DFT results

Within HSE, La$_{\mathrm{Ba}}$ in ordered Ba$_{0.5}$Sr$_{0.5}$ in P6$_{3}$/mmc (1 in 18) is found to have a density of states within about 0.4 eV of the Fermi level of 1.283 states/eV per atom.

Within r²SCAN, Hg$_{\mathrm{In}}$ in LiZrPdIn in F$\bar{4}$3m (1 in 8) is found to have a substitution energy of 1.11 eV.

Within GGA-PBEsol, AlB2-type BaGa$_{2}$ is found to have a volume of 27.8 Å³/atom.

Re$_{\mathrm{Mo}}$ (6-fold site) in Mo$_{3}$C$_{2}$Si in P6$_{3}$/mmc (1 in 24) was studied in r²SCAN, where its density of states within about 0.4 eV of the Fermi level equals 0.660 states/eV per atom.

Within r2SCAN+SOC, P substituting for Bi in Pd3AuBi2Sb6 in R-3 (1 in 8) is found to have a density of states within about 0.4 eV of the Fermi level of 0.374 states/eV per atom.

Within r²SCAN, Zn$_{3}$In (010) in Cmcm (12.6 Å film) is found to have a surface energy of 0.38 J/m2.

Pb$_{\mathrm{In}}$ (next to 5 In and 6 Pd) in PdIn in C2/m (1 in 15) was studied in r²SCAN, where its substitution energy equals 0.65 eV.

Within DD-r2SCANH+SOC, Pt$_{\mathrm{Hg}}$ in wurtzite-stannite Cu$_{2}$HgSiS$_{4}$ (1 in 4) is found to have a calculated widest gap near the Fermi level of 0.684 eV and a calculated gap between filled and empty levels of 0.578 eV.

An oxygen dopant on a sulfur site (O(S)) in Cd3SSeTe in P6_3mc, No. 186 (on 1 of 6 sublattice sites) was studied in HSE, where its calculated gap between filled and empty levels equals 0.576 eV.

Within HSE, AgAl in C2/m is found to have a density of states within about 0.4 eV of the Fermi level of 0.214 states/eV per atom.

Li$_{5}$NBr$_{2}$ in Immm was studied in GW (G0W0 from r2SCAN), where its calculated widest gap near the Fermi level equals 3.866 eV and its calculated gap between filled and empty levels equals 3.866 eV.

Within PBEsol+D3(BJ), NaPSe$_{3}$ (010) in C2/m (7.7 Å film) (remark: doubtful: it includes the strain energy of another functional's geometry) is found to have a surface energy of 0.41 J/m2.

Within HSE, Cd substituting for Ga in Sc6Ga2N in Fm-3m (1 in 8) is found to have a density of states within about 0.4 eV of the Fermi level of 0.674 states/eV per atom.

A neutral Ca vacancy in Ca2Pt4Al3Si in P-4m2 (30-atom cell, from the pure elements) was studied in GGA-PBEsol, where its defect formation energy equals 3.36 eV.

Cr$_{\mathrm{Pd}}$ in PdSnF$_{6}$ in P$\bar{3}$1c (1 in 6) was studied in r²SCAN (remark: doubtful: the cells may be in different spin or electronic states, so their differences needn't come from the stated change), where its net spin moment of the cell equals 6 μB.

The (001) surface of RbAgS3 in C2/c (3.5 Å film) was studied in HSE, where its mean distance to the nearest neighbour equals 2.397 Å, its distance between the film's outermost nuclei equals 2.451 Å and its shortest distance between two atoms equals 2.071 Å.

Au substituting for Cu (site 2 of 3) in MoCu5 in P4/mmm (1 in 45) was studied in SG4 (remark: doubtful: it includes the strain energy of another functional's geometry), where its substitution energy equals -0.06 eV.

Within BEEF-vdW, Zr$_{8}$Au (100) in I4/mmm (19.1 Å film) is found to have a density of states within about 0.2 eV of the Fermi level of 1.331 states/eV per atom.

Within HSE, Pt$_{\mathrm{Ni}}$ in a sheet of Sn$_{2}$NiF$_{6}$ (1 in 4) is found to have an electron affinity of 3.98 eV.

Within PBEsol+D3(BJ), a neutral Sr interstitial in SrLaAs2O8 in I-4 (24-atom cell, from the pure elements) (remark: doubtful: it includes the strain energy of another functional's geometry) is found to have a defect formation energy of -5.17 eV.

The (100) surface of La4RuIr in Cmmm (18.8 Å film) was studied in LDA, where its work function equals 2.88 eV.

NbPtSi in Pnma was studied in MACE-MPA-0 (machine-learned potential), where its energy of formation equals -0.83 eV/atom.

Zr2TaNb2Fe in C2/m was studied in TPSS (remark: doubtful: it includes the strain energy of another functional's geometry), where its energy of mixing from Zr2Nb3Fe and Zr2Ta3Fe in the R-3m structure equals 1.094 meV/atom.

Re$_{\mathrm{Pb}}$ in beta-PbO in Pbcm (1 in 16) was studied in DD-RSH-CAM (remark: doubtful), where its calculated widest gap near the Fermi level equals 1.008 eV. Measurements on undoped PbO (Pbcm) find a band gap of 2.7 eV (at an unstated temperature).

Cs$_{2}$SiH$_{2}$F$_{4}$ (010) in C2/m (8.8 Å film) was studied in N12-SX, where its ionization energy equals 6.67 eV.

Lu$_{\mathrm{Y}}$ in Y$_{2}$Pt$_{3}$CuGa$_{4}$ in C222 (1 in 6) was studied in HSE (remark: doubtful: the cells may differ in a second way, such as a distortion that only some of them made, so their differences needn't come from the stated change), where its density of states within about 0.4 eV of the Fermi level equals 0.402 states/eV per atom.

MgZrSb in I4/mmm was studied in HSE, where its calculated band gap equals 0.00 eV.

Within rev-vdW-DF2, InS in Cmcm is found to have a mean electron mass of 0.12 m_e. Experimentally, InS (orthorhombic, Pnnm) has an electron mass of 0.4 m_e.

Within vdW-DF-cx, Pd$_{\mathrm{Hf}}^{0}$ in HfPd$_{4}$In$_{3}$ in I4/mmm (32-atom cell, from the pure elements) (remark: doubtful: it includes the strain energy of another functional's geometry) is found to have a defect formation energy of 1.17 eV.

Cr$_{\mathrm{W}}$ in WRh$_{3}$ in P6$_{3}$/mmc (1 in 6) was studied in r²SCAN, where its lattice constant a equals 5.455 Å, its lattice constant c equals 4.339 Å, its mean distance from the doped site to its 12 nearest neighbours equals 2.713 Å and its change in volume per atom equals -0.429 %.

Within r2SCAN+D3(BJ), a sheet of ZrVS2Se2 in P2/m (1 layer) is found to have a cleavage energy of 0.39 J/m2.

Pt$_{5}$Cu (110) in P4/mmm (7.8 Å film) was studied in HSE, where its work function equals 5.53 eV.